We ran PBEsol on a two-dimensional structure of ordered HfSe<sub>1.5</sub>Te<sub>0.5</sub> (strained +1.6% along both in-plane axes) and found that its CBM depth below vacuum is 4.95 eV. We ran PBE+D3(BJ) on rhombohedral ZnPbI<sub>4</sub> [R-3m, #166] and found that its softest optical mode frequency at q = 0 (negative if unstable) is 15.87 cm^-1. When rhombohedral bismuth monotelluride (BiTe) [R-3m, #166] (+1% biaxial strain parallel to (0001)) is calculated with PBE, the atomic volume is 33.9 Å³/atom. In experiments on unstrained BiTe (P-3m1), the volume is 33.94 Å³/atom (diffraction). We ran HSE06@PBE on a sheet of YCl3 (+0.75% biaxial strain in its plane) and found that its calculated minimum direct band gap is 6.805 eV. We ran PBE on GaAl4BN6 [Cm] (at 3 GPa) and found that its electron band mass is 0.36 mₑ. When cubic VMg<sub>4</sub>N<sub>4</sub> [P-43m, #215] (-1.2% biaxial strain parallel to (110)) is calculated with HSE06, the maximum spin magnetic moment on a single atom is 1.016 μ_B. We ran WC on orthorhombic ordered Hf<sub>0.5</sub>Ti<sub>0.5</sub>N [Pmmn, #59] (+1.5% biaxial strain parallel to (001)) and found that its calculated VBM–CBM gap is 0.00 eV. When SnGeSi2O8 [P1] is calculated with rigid-ion Morse (force field), the atomic volume is 16.6 Å³/atom. We ran rev-vdW-DF2 on a two-dimensional structure of germanium(II) selenide (GeSe) and found that its valence band maximum below the vacuum level is 4.68 eV. We ran PET-MAD-S 1.6 (machine-learned potential) on tetragonal NbZrHfN<sub>3</sub> [I4mm, #107] ((001)-plane biaxial strain: +1.6%, cell clamped out of plane) and found that its strain energy E<sub>s</sub> is 10.85 meV atom⁻¹ and its mean biaxial stress (tension positive) is 8.920 GPa. When orthorhombic AlCoMoTi [Pmmm, #47] ((010)-plane biaxial strain: +3%, cell clamped out of plane) is calculated with WC, the density of electronic states g(E) within roughly 0.2 eV on either side of the Fermi level is 1.148 states/eV per atom, the average v<sub>F</sub> is 2.897 10⁵ m/s, the strain energy E<sub>s</sub> is 29.28 meV atom⁻¹ and the mean biaxial stress (tension positive) is 10.97 GPa. When Ge5SiN8 [I-4] is calculated with PBE+D3 (remark: doubtful: it includes the strain energy of another functional's geometry), the formation energy per atom is -0.22 eV atom⁻¹. We ran r2SCAN+D3(BJ) on rhombohedral BiSbSe<sub>2</sub>Te [R3m, #160] (+0.75% biaxial strain parallel to (0001)) and found that its atomic volume is 29.9 Å³/atom. We ran r2SCAN+rVV10 on monoclinic ordered Sn<sub>0.5</sub>Ge<sub>0.5</sub>S<sub>0.5</sub>Se<sub>0.5</sub> [Pm, #6] (+1.5% biaxial strain parallel to (001)) and found that its largest S–ligand distance in the first coordination shell is 2.643 Å and its out-of-plane strain normal to (001) is -0.872 %. When rhombohedral ZrMg<sub>2</sub>SiO<sub>6</sub> [R3, #146] is calculated with RPBE (remark: doubtful: it includes the strain energy of another functional's geometry), the formation energy per atom is -2.64 eV atom⁻¹. We ran SevenNet-l3i5 (machine-learned potential) on orthorhombic Bi<sub>2</sub>MnCr [Pnnm, #58] and found that its shear modulus (VRH average) is 21.34 GPa, its VRH Young's modulus is 55.70 GPa, its Poisson's ratio (Voigt–Reuss–Hill average) is 0.305, its aggregate compressional wave velocity V<sub>P</sub> is 2.834 km s⁻¹, its transverse wave speed c<sub>T</sub> in a polycrystalline solid is 1.501 km s⁻¹ and its elastic Debye temperature θ<sub>D</sub> is 175.6 K.